Calculated properties

Calculations on CdZn3SeTeS2 (Amm2) with PET-MAD-S 1.6 (machine-learned potential) yield a formation energy from the elements of -0.81 eV/atom.

Calculations on AlGa3Sb4 (Pmm2, orthorhombic) with PBEsol yield an atomic volume of 28.7 Å³ per atom.

With LDA (VWN), we obtain for chalcopyrite AlCuS2 (I-42d, tetragonal) a computed smallest valence-to-conduction band gap at the same k-point of 1.696 eV. When it is measured, the band gap is 3.5 eV (optical absorption and thermoreflectance).

With evGW0@r²SCAN, we obtain for CdGa2SnAs4 (I-42m) a computed band gap of 0.63 eV.

Calculations on Bi2CaMg2 (P-3m1, trigonal) with SCAN0 yield a computed smallest valence-to-conduction band gap at the same k-point of 1.731 eV.

Calculations on N2SrZr (R-3m, rhombohedral) with r2SCAN yield a formation energy from the elements of -1.57 eV/atom.

With LDA, we obtain for Cu2Mg6Pd (P-3m1, trigonal) a density of states N(E) averaged over approximately E_F ± 0.2 eV of 0.310 states/eV per atom.

Calculations on BrF4I3Rb4 (Amm2, orthorhombic) with HISS yield a K_0 of 17 GPa.